First-principles data

Formula & Space group & Method & Remark & Result & observed \\
\hline
TiTa2Se4 & C2/m & PBEsol & the magnetic order is undecided & largest atomic magnetic moment 0.72 Bohr magnetons; volume magnetization μ$_{0M}$ 0.00 T; unsigned degree of spin polarisation at E$_{F}$ 0.00 %; FM stabilisation energy against the most favourable competing order -3 meV per magnetic atom & - \\
Ti$_{3}$VMo & #11 & r²SCAN & - & largest atomic magnetic moment 1.64 Bohr magnetons; volume magnetization μ$_{0M}$ 0.00 T; unsigned degree of spin polarisation at E$_{F}$ 0.00 %; FM stabilisation energy against the most favourable competing order -57 meV per magnetic atom & - \\
Hg$_{24}$Cd$_{7}$CoSe$_{32}$ & #8 & r2SCAN+rVV10 & the magnetic order is undecided & largest atomic magnetic moment 2.34 Bohr magnetons; volume magnetization μ$_{0M}$ 0.02 T; FM stabilisation energy against the most favourable competing order -1 meV per magnetic atom & - \\
Rb$_{8}$Li$_{8}$Mg$_{7}$RuO$_{16}$ & #8 & r²SCAN & - & largest atomic magnetic moment 2.07 Bohr magnetons; volume magnetization μ$_{0M}$ 0.00 T; FM stabilisation energy against the most favourable competing order -3 meV per magnetic atom & - \\
V$_{2}$MnSi$_{6}$ & #21 & r²SCAN & - & largest atomic magnetic moment 1.18 Bohr magnetons; volume magnetization μ$_{0M}$ 0.10 T; unsigned degree of spin polarisation at E$_{F}$ 83 %; FM stabilisation energy against the most favourable competing order 19 meV per magnetic atom & - \\
Y$_{4}$ZnN$_{3}$ & #194 & PBEsol & the magnetic order is undecided & largest atomic magnetic moment 0.11 Bohr magnetons; volume magnetization μ$_{0M}$ 0.05 T; unsigned degree of spin polarisation at E$_{F}$ 17 % & - \\
Li$_{2}$SrCoO$_{4}$ & #121 & r²SCAN & - & largest atomic magnetic moment 2.99 Bohr magnetons; volume magnetization μ$_{0M}$ 0.62 T; FM stabilisation energy against the most favourable competing order 18 meV per magnetic atom & - \\
Ag$_{8}$Cd$_{4}$FeSn$_{3}$Se$_{12}$S$_{4}$ & #8 & r2SCANh & - & largest atomic magnetic moment 3.63 Bohr magnetons; volume magnetization μ$_{0M}$ 0.06 T & - \\
U$_{4}$Ir$_{7}$Ge$_{6}$ & #229 & r²SCAN & - & largest atomic magnetic moment 2.08 Bohr magnetons; volume magnetization μ$_{0M}$ 0.00 T; unsigned degree of spin polarisation at E$_{F}$ 0.00 %; FM stabilisation energy against the most favourable competing order -17 meV per magnetic atom & - \\
CaFe$_{2}$I$_{8}$ & #164 & r²SCAN & - & largest atomic magnetic moment 3.67 Bohr magnetons; volume magnetization μ$_{0M}$ 0.00 T; FM stabilisation energy against the most favourable competing order -24 meV per magnetic atom & - \\
MnSb$_{2}$O$_{4}$ & #135 & r2SCAN+U & - & largest atomic magnetic moment 4.21 Bohr magnetons; volume magnetization μ$_{0M}$ 0.00 T; FM stabilisation energy against the most favourable competing order -26 meV per magnetic atom & ordered moment = 4.52 μB (for Mn, neutron powder diffraction) \\
layered lithium iron dioxide & - & r2SCAN+U & - & largest atomic magnetic moment 4.00 Bohr magnetons; volume magnetization μ$_{0M}$ 0.00 T; FM stabilisation energy against the most favourable competing order -3 meV per magnetic atom & LiFeO2 (tetragonal, I41/amd): ordered moment = 4.5 μB (for Fe, 77 K) \\